Calculated properties

Al2TaTi [Cmmm], zirconium replacing tantalum, 1/9 substitution | PBEsol | lattice constant a: 5.617 Å | lattice constant b: 8.176 Å | lattice constant c: 2.818 Å | mean distance from the doped site to its 12 nearest neighbours: 2.876 Å | change in volume per atom: 0.908 %
MgZnO2 [P3m1], (11-20) surface, 4.9 Å film | PBEsol | theoretical band gap: 2.3 eV [measured: Mg0.5Zn0.5O (alloy): band gap = 4.5 eV (film)]
InGaO3 [R32], neutral Ga-on-In antisite, 40-atom cell | r2SCAN | theoretical widest gap near the Fermi level: 2.290 eV | theoretical gap between filled and empty levels: 2.290 eV [measured: undoped InGaO3 (β-Ga2O3 type, C2/m): band gap = 3.3 eV (approximate)]
Al4ZnPd [R-3m] | LDA | density of states within about 0.4 eV of the Fermi level: 0.305 states/eV per atom
ordered Ge1.5Si1.5N4 [Cc] | PBE | lattice constant a: 8.085 Å | lattice constant b: 13.94 Å | lattice constant c: 5.818 Å
wulfenite (lead(II) molybdate), (001) facet, 12.0 Å thick | PBEsol | ionization potential: 7.0 eV
ZrSnSe4 [P2/m], sheet, 1 layer | LDA (remark: doubtful: it includes the strain energy of another functional's geometry) | formation energy: -0.8 eV per atom
AlIn2P2Sb [I4mm], (100) facet, 7.4 Å thick | rev-vdW-DF2 (remark: doubtful: it includes the strain energy of another functional's geometry) | surface energy: 0.5 J/m²
ordered Hf0.5Zr0.5C [P4/mmm], (110) facet, 7.0 Å thick | PBEsol | work function: 3.9 eV
ordered Ga0.8Al0.2P0.8As0.2 [Imm2], (100) facet, 3.9 Å thick | MS2 | ionization potential: 5.7 eV
GeSb2Se4, neutral selenium vacancy (site 2 of 4) in a sheet, 28-site supercell | rev-vdW-DF2 | height between the outermost atoms: 10.48 Å | mean outward shift of the defect site's first shell of neighbours: -0.107 Å | largest shift of a host atom: 0.152 Å
rhombohedral aluminium carbide, neutral copper interstitial defect, 28-site supercell | PBE (remark: doubtful) | net spin moment of the cell: 0.097 μB | largest spin moment on one atom: 0.002 μB
ordered InP0.4Sb0.6 [Imm2], (100) facet, 8.9 Å thick | PBEsol | surface energy: 0.5 J/m²
ordered ZnS0.5Te0.5 [P3m1] | revPBE | theoretical band gap: 0.3 eV [measured: ZnS0.5Te0.5 (alloy): band gap = 2.36 eV]
wurtzite ZnO [P63mc] | MACE-MPA-0 (machine-learned potential) | formation energy: -1.6 eV per atom [measured: formation enthalpy = -350.5 kJ/mol (wurtzite, 298.15 K)]
boron monophosphide (BP) [P-6m2], neutral boron-on-phosphorus antisite (site 2 of 2), 36-site supercell | rev-vdW-DF2 | mean outward shift of the defect site's first shell of neighbours: -0.123 Å | largest shift of a host atom: 0.123 Å
ordered AlP0.6As0.4 [R3m], (11-20) facet, 3.9 Å thick | r2SCAN | electron affinity: 3.7 eV
Hf2ZrCN2 [P-3m1], (10-10) surface, 8.4 Å film | PBE | surface energy: 2.7 J/m²
MoNbS4 [Cm] | LDA | density of states within about 0.2 eV of the Fermi level: 0.492 states/eV per atom
gallium(III) arsenide (GaAs), (110) facet, 22.4 Å thick | MS2 | ionization potential: 5.1 eV [measured: ionisation energy = 5.5 eV (zinc blende, single crystal, (110) face, cleaved in UHV)]
ScGa3O6 [R3] | PBE | mean electronic relative permittivity: 4.591 | long-wavelength refractive index (mean over directions): 2.143 | birefringence (extraordinary less ordinary index): -0.047
L12 Pd3Ti | PBEsol | formation energy: -0.7 eV per atom [measured: Pd3Ti (P63/mmc): formation enthalpy = -260 kJ/mol]
TaTiVC3 [I4mm], (110) facet, 6.5 Å thick | PBE | work function: 3.8 eV
Si3CGe2 [Cm], phosphorus replacing carbon (site 1 of 2), 1/6 substitution | PBE | density of states within about 0.4 eV of the Fermi level: 0.140 states/eV per atom